## RbAgMg2Sb2 [P4mm]
r²SCAN results
volume per atom: 31.6 A^3/atom

## zinc-blende AlP [F-43m], [110], [001] shear strain component = +1.5%
GGA-PBEsol results
ΔE vs. the undeformed cell: 0.858 meV/atom
stress in shear: 0.895 GPa

## B₅P₂AsBiSb [P1]
r²SCAN results
average distance d_avg from Bi to the 4 nearest atoms: 2.329 Å

## Cs₄Mg₂Pb₂As₃P [Fmm2]
OFR2 results
DOS near EF (about ±0.4 eV): 0.204 states/eV per atom

## YGaO₃ [Pcca]
r²SCAN results
remark: without LO-TO splitting
highest phonon wavenumber at q = 0 (without LO–TO splitting): 748 cm^-1

## Cd2InAl3O8 [R-3m]
GGA-PBEsol results
volume per atom: 11.2 A^3/atom

## Cu₂GaAlTe₄ [I-4]
HSE results
calculated smallest valence-to-conduction band gap at the same k-point: 1.675 eV
harmonic mean of the directional hole effective masses: 0.309 m_0
lab value: Cu2GaAlTe4 (alloy, I-42d): band gap 1.42 eV (nanostructure)

## La5YAu4In2 [I4mm], on the lattice of La5YAu4Ag2
r²SCAN results
remark: doubtful: the average over energy may be far from the value at the Fermi level itself, and can even change the other way
DOS near EF (about ±0.4 eV): 0.785 states/eV per atom

## Cu3Au-type Mn₃Ge
r²SCAN results
volume per atom: 13.5 A^3/atom

## MoAlB₄ [P6/mmm]
HSE results
DOS near EF (about ±0.2 eV): 0.306 states/eV per atom

## NbCoSi [F-43m]
GGA-PBEsol results
lowest ω_opt(Γ) (< 0 if imaginary): 292.8 cm^-1
ne − no: 0.000

## KAsTe2 [R3m]
GGA-PBEsol results
E_f: -0.40 eV per atom

## Hf2MoC3 [P-3m1]
r²SCAN results
D_calc: 11.60 g cm⁻³
mean nearest-neighbour distance: 2.256 Å
unit-cell edge length a: 3.211 Å
unit cell dimension c: 7.840 Å
average distance from the Mo site to its 6 nearest neighbors: 2.223 Å

## ScBiS₂ [C2/c], under uniaxial strain of -2.4% in the [010] direction
GGA-PBEsol results
largest Bi–ligand distance in the first coordination shell: 2.756 Å
mean strain normal to the load axis: 0.613 %

## Sn₂Ge₃ [Imm2]
r²SCAN results
volume per atom: 27.6 A^3/atom

## In₂PbI₆ [R3]
PET-MAD-S 1.6 (machine-learned potential) results
bulk modulus: 10 GPa

## TaNbN₂ [P-62m]
HSE results
calculated bandgap: 0.00 eV

## Rh₃Pd₃Zn₃InGa₂ [Cmm2]
HSE results
DOS near EF (about ±0.4 eV): 0.257 states/eV per atom

## SbSBr [C2/m], at a pressure of 4 GPa
HSE06+D3 results
remark: without LO-TO splitting
highest phonon wavenumber at q = 0 (without LO–TO splitting): 339 cm^-1

## AlBAs2 [P-4m2], +1.5% biaxial strain in the (001) plane
GGA-PBEsol results
remark: without LO-TO splitting
highest phonon wavenumber at q = 0 (without LO–TO splitting): 607 cm^-1

## Ca₂RhZn₃ [R-3m]
TPSS results
volume per atom: 18.5 A^3/atom

## MgCdSi₂P₄ [I-4]
r²SCAN results
bulk modulus: 82 GPa

## Ba₂ScO₃ [Immm], under uniaxial strain of +1.5% in the [001] direction
HSE results
lowest ω_opt(Γ) (< 0 if imaginary): 79.46 cm^-1

## GdNiAs [P6₃/mmc]
PBEsol+U results
magnetic moment: 2.39 μB per atom

## CaZnSi [I4₁md]
HSE results
bulk modulus: 59 GPa

## Ga₄CO₄ [I-4], under uniaxial strain of +0.5% in the [110] direction
GFN1-xTB (tight binding) results
ΔE vs. the undeformed cell: 0.119 meV/atom
tension-positive uniaxial stress: 0.532 GPa

## ScAl3N4 [Amm2]
HISS results
highest Gamma-point phonon wavenumber of the calculated cell: 852.7 cm^-1

## Sr₂ZnCdO₂S₂ [Cm]
r2SCAN+D3(BJ) results
calculated bandgap: 2.59 eV

## TiRu2AgAl2 [Cmmm]
GGA-PBEsol results
DOS near EF (about ±0.2 eV): 0.548 states/eV per atom

## Cs2PbClI2Br3 [Fmm2]
r²SCAN results
highest Gamma-point phonon wavenumber of the calculated cell: 220.5 cm^-1

## In₄GaAl₃Sb₈ [I-4m2]
HSE results
conduction-band effective mass: 0.06 m_0

## SrCaCd [P4/nmm]
r2SCAN+D3(BJ) results
volume per atom: 36.7 A^3/atom